crystal  symmetry  case  functional  remark  result  measured
CdGeAsSb  Cc  +1% biaxial strain in the (100) plane  PBEsol  -  d_max from Ge to its first coordination shell 2.653 Å; perpendicular strain ε_⊥ along the (100) normal -0.681 %  -
LiCdBO3  P-1  -  HSE06+BSE  -  index of refraction n at a wavelength of 589 nm accounting for electron-hole attraction 1.887  -
tetragonal PtZn2Ga  P4/mmm, #123  -  HSE06  -  calculated energy gap 0.0 eV  -
tetragonal KCaSb  P4/nmm, #129  -  PBEsol+D3(BJ)  -  mean atomic volume 36 Å³/atom  -
trigonal Ta2Si3C5  P3m1, #156  -  MACE-MPA-0 (machine-learned potential)  -  lowest zone-center optical phonon frequency (negative if imaginary) 54.33 1/cm  -
Li2LuBiTe4  P2/m  -  HSE06  without LO-TO splitting  top zone-centre optical mode 200 1/cm  -
hexagonal V2Ru3Ir3  P-6m2, #187  -  r2SCAN+SOC  -  mean atomic volume 14 Å³/atom  -
CaTiNi2  P4/mmm  -  r2SCAN  -  DOS near E_F (about ±0.2 eV) 0.677 states/eV per atom; Fermi-surface average of v_F 3.350 10⁵ m/s; direction-averaged ω_p 4.194 eV; ħω_p,ab 4.642 eV; ω_p ∥ c 3.112 eV; directionally averaged resistivity–mean free path product 11.83 10⁻¹⁶ Ω m²  -
cubic NiCu  Pm-3m, #221  -  SCAN  -  DOS near E_F (about ±0.2 eV) 1.313 states/eV per atom; Fermi-surface average of v_F 2.154 10⁵ m/s; spin polarization ratio near the Fermi energy -66.06 %; maximum site-projected spin moment 0.228 Bohr magnetons  -
Sc3Co2Ga  P4/mmm  -  r2SCAN  -  DOS near E_F (about ±0.2 eV) 0.369 states/eV per atom; spin polarization ratio near the Fermi energy 27.24 %; maximum site-projected spin moment 1.340 Bohr magnetons  -
BeZnS2  I-42d  -  PBEsol  without LO-TO splitting  top zone-centre optical mode 572 1/cm  -
tetragonal RhZn2In  I-4m2, #119  -  HSE06  -  calculated energy gap 0.0 eV  -
tetragonal MgZn2Se3  I-4m2, #119  -  WC  -  formation enthalpy -0.8 eV/atom  -
Ga3Al2N4As  R3m  -  PBEsol  -  mean atomic volume 13 Å³/atom  -
orthorhombic Mo5Al  Cmmm, #65  in the unit cell of Ta5Al  HSE06  -  DOS near E_F (about ±0.2 eV) 0.760 states/eV per atom  -
hexagonal Ti4C2GeZn  P-6m2, #187  -  SevenNet-l3i5 (machine-learned potential)  -  incompressibility 133 GPa  -
tetragonal ZrPd2Ag  I4/mmm, #139  -  r2SCAN  -  mean atomic volume 17 Å³/atom  -
orthorhombic ditungsten nitride  Pmmn, #59  -  HSE06  -  DOS near E_F (about ±0.4 eV) 0.268 states/eV per atom; highest phonon frequency at q = 0 for the cell used in the calculation 609.1 1/cm  -
cubic Sr3PBr3  Pm-3m, #221  -  HSE06  -  calculated energy gap 2.3 eV  -
orthorhombic HfMoB4  Immm, #71  -  BEEF-vdW  -  DOS near E_F (about ±0.2 eV) 0.272 states/eV per atom  -
trigonal ordered AuIn0.75Ga0.25O2  P-3m1, #164  -  PET-MAD-S 1.6 (machine-learned potential)  -  isotropic shear modulus μ (Hill approximation) 34.04 GPa; Young's modulus (Voigt–Reuss–Hill average) 94.70 GPa; elastic stiffness coefficient c11 182.1 GPa; elastic stiffness coefficient c12 95.24 GPa; elastic stiffness coefficient c13 116.0 GPa; elastic stiffness coefficient c33 357.6 GPa  -
TiNbCu3Al  Amm2  -  HSE12s  -  mean atomic volume 14 Å³/atom  -
monoclinic ordered Sc0.25Ga0.25Al0.5N  P2/m, #10  -  r2SCAN  -  reciprocal of the direction-averaged inverse hole effective mass 0.544 mₑ; isotropic shear modulus μ (Hill approximation) 174.8 GPa; Young's modulus (Voigt–Reuss–Hill average) 424.4 GPa; Poisson's ratio ν_H in the Hill approximation 0.214; longitudinal acoustic velocity (polycrystalline average) 9.814 km s⁻¹  -
VN2S6  R3  +2.25% biaxial strain in the (0001) plane, other dimensions held  HISS  -  DOS near E_F (about ±0.2 eV) 0.309 states/eV per atom  -
orthorhombic CaLuGaSi  Amm2, #38  -  PET-MAD-S 1.6 (machine-learned potential)  -  incompressibility 62 GPa  -
trigonal zinc hexafluorostannate  P312, #149  -  PBEsol  -  mean atomic volume 13 Å³/atom  ZnSnF6 (R-3): volume = 13.55 Å³/atom (diffraction)
cubic Zr3TaN  Pm-3m, #221  -  SevenNet-0 (machine-learned potential)  -  formation enthalpy -0.6 eV/atom  -
tetragonal TiW2Ir  P42/mmc, #131  -  PET-OMat-S (machine-learned potential)  without LO-TO splitting  top zone-centre optical mode 370 1/cm  -
orthorhombic SrPtSb2  Cmmm, #65  -  HSE06  -  lowest zone-center optical phonon frequency (negative if imaginary) 32.26 1/cm  -
tetragonal MgCu2HfTe4  I-42m, #121  -  PET-OMat-S (machine-learned potential)  -  incompressibility 45 GPa  -
Ru2AlP  P4/mmm  -  PBEsol  -  mean atomic volume 13 Å³/atom  -
cubic PdTl2F6  Fm-3m, #225  uniaxially strained by -1.5% along [110]  LDA  -  energy difference ΔE with respect to the unstrained lattice 0.353 meV/atom; uniaxial stress (tension positive) -0.402 GPa  -